DFT results

orthorhombic tridymite (O2Si) (C2221), -2% (001) biaxial strain by DFT (PBE) → calculated band gap 5.51 eV [measured: unstrained O2Si (quartz, P3121): band gap 9.0 eV (approximate)]
β-Li3O4P (Pmn21) by TPSS → calculated band gap 6.32 eV [measured: Li3O4P (Pnma): optical gap 8.16 eV (single crystal, 293 K, optical absorption edge at K = 100 cm-1)]
1T-HfSe2 (P-3m1), -4.5% biaxial strain in the (0001) plane, other dimensions held by rev-vdW-DF2 → calculated band gap 0.00 eV [measured: unstrained HfSe2 (1T octahedral layered, P-3m1): band gap 1.13 eV]
Ge3S3Sb2Te3 (Cm), -0.75% (100) biaxial strain by DFT (r2SCAN) → calculated band gap 0.43 eV
barium zirconium lead oxide Ba2ZrPbO6 (P4/mmm) by LAK → calculated band gap 2.48 eV
half-Heusler BiMgNi (F-43m), 3 GPa by DFT (PBE) → calculated band gap 0.00 eV
K3TaBi2O9 (P4/mmm) by DFT (PBE) → calculated band gap 0.00 eV
CMoNTa (P-6) by SCAN → calculated band gap 0.00 eV